DFT results

Within DFT (PBEsol), CdZn2Te3 (P31m) is found to have a formation energy of -0.38 eV/atom.

monoclinic CsK2Tl2H5 (C2/m) was studied in DFT (PBEsol), where its density equals 4.840 g/cm³, its mean distance to the nearest neighbour equals 2.593 Å, its lattice constant a equals 12.46 Å, its lattice constant b equals 4.023 Å, its lattice constant c equals 9.796 Å and its β of the conventional cell equals 119.2 °.

Within MACE-MPA-0 (machine-learned potential), Al4GaP3Se3 (Pmm2) is found to have a bulk modulus of 56 GPa.

Within DFT-LDA, trigonal La3LuO6 (P3m1) (pressure: 5 GPa) is found to have a calculated band gap of 3.73 eV.

cubic Ba2IrNiO6 (Fm-3m) was studied in HSE06 hybrid DFT, where its largest spin moment on one atom equals 1.795 μB.

orthorhombic Ti2V2CN3 (Imm2) was studied in rSCAN (remark: doubtful: it includes the strain energy of another functional's geometry), where its formation energy equals -1.40 eV/atom.

Zr4NiCu (I422) was studied in r2SCAN meta-GGA, where its volume equals 18.6 Å³/atom.

tetragonal Sc2PdRh (P4/mmm) was studied in vdW-DF-cx, where its formation energy equals -0.94 eV/atom.

monoclinic ordered Si0.5Ge0.375Sn0.125 (Cm) (-1% (001) biaxial strain) was studied in HSEsol (remark: doubtful), where its calculated smallest direct gap equals 0.812 eV.

Within SevenNet-l3i5 (machine-learned potential), TaRu3 (P63/mmc) is found to have a lowest optical phonon at the zone centre (negative if imaginary) of 34.20 cm⁻¹.

Within HSE06 hybrid DFT, Mg4ZnCd3In4 (P-43m) is found to have a volume of 24.6 Å³/atom.

Within r2SCAN meta-GGA, infinite-layer SrCuO2 is found to have a density of states within about 0.2 eV of the Fermi level of 0.174 states/eV per atom and a mean Fermi velocity of 6.911 10⁵ m/s.

BeCu2Cl4 (I-42m) (at 8 GPa) was studied in GFN1-xTB (tight binding) (remark: doubtful: it relaxed to a cell whose proportions differ from the given one's by over 8%), where its lowest optical phonon at the zone centre (negative if imaginary) equals 32.28 cm⁻¹.

tetragonal MgMoIr2 (P4/mmm) was studied in DFT (PBEsol) (remark: without LO-TO splitting), where its highest zone-center phonon equals 307 cm-1.

Within HSEsol, rhombohedral Ba3Cd3SbAs2H3 (R3) (in the Ba3Mg3SbAs2H3 lattice) is found to have a calculated smallest direct gap of 1.855 eV.

Within HSE06 hybrid DFT, cubic Mg2Si (Fm-3m) (-2.4% axial strain in the [001] direction) is found to have a volume of 20.8 Å³/atom. In experiments on unstrained Mg2Si (Fm-3m), the volume is 21.22 Å³/atom (diffraction).

orthorhombic CoNiB2 (Amm2) (pressure: 8 GPa) was studied in DFT-LDA, where its density of states within about 0.2 eV of the Fermi level equals 0.498 states/eV per atom and its mean Fermi velocity equals 3.377 10⁵ m/s.

Within DFT (PBEsol), orthorhombic Rb2Li2HfSe4 (C222) is found to have a bulk modulus of 17 GPa.

Within WC, rhombohedral Sr2AuAl (R3m) is found to have a formation energy of -0.48 eV/atom.

GeSiC2 (P-6m2) (at 1.5 GPa) was studied in mTASK, where its calculated smallest direct gap equals 2.520 eV.

L12 TiAl3 (Pm-3m) (+1% uniaxial deformation along [110], cell otherwise fixed) was studied in r2SCAN meta-GGA, where its lowest optical phonon at the zone centre (negative if imaginary) equals 265.6 cm⁻¹.

trigonal PtSeTe (P-3m1) was studied in vdW-DF-cx, where its density of states within about 0.2 eV of the Fermi level equals 0.406 states/eV per atom.

Within r2SCAN meta-GGA, orthorhombic La4RuAu (Cmmm) is found to have a density of states within about 0.2 eV of the Fermi level of 1.137 states/eV per atom, a Drude plasma energy (mean over directions) of 2.601 eV and a resistivity times mean free path, ρλ (mean over directions) of 23.16 10⁻¹⁶ Ω m².

Within r2SCAN+rVV10, V3Cr4W5 (Imm2) is found to have a formation energy of 0.05 eV/atom.

Within DFT (PBEsol), orthorhombic V3Zn (Cmmm) is found to have a resistivity at 300 K of 24.0 μΩ cm.

Cu3SbTe2S2 (Cmm2) was studied in r2SCAN meta-GGA, where its formation energy equals -0.16 eV/atom.

Fr2CuAgS3O (Cm) was studied in r2SCAN meta-GGA (remark: doubtful: the cell and its end members may not have kept one structure), where its energy of mixing from Fr2CuAgO4 and Fr2CuAgS4 in the Amm2 structure equals 24.33 meV/atom.

trigonal Ni2AuSn2 (P3m1) (pressure: 12 GPa) was studied in r2SCAN meta-GGA, where its lowest optical phonon at the zone centre (negative if imaginary) equals 85.27 cm⁻¹.

monoclinic PTeSe (C2/m) was studied in r2SCAN meta-GGA, where its density of states within about 0.2 eV of the Fermi level equals 0.075 states/eV per atom.

tetragonal NiSn2 (I4/mcm) was studied in HSE12s, where its calculated band gap equals 0.00 eV.

tetragonal CaLiSn (I4/mmm) was studied in r2SCAN meta-GGA, where its density of states within about 0.2 eV of the Fermi level equals 0.487 states/eV per atom.

Within HSE06 hybrid DFT, rhombohedral CuSc2O (R3m) (-1.5% (0001) biaxial strain) is found to have a calculated band gap of 0.00 eV.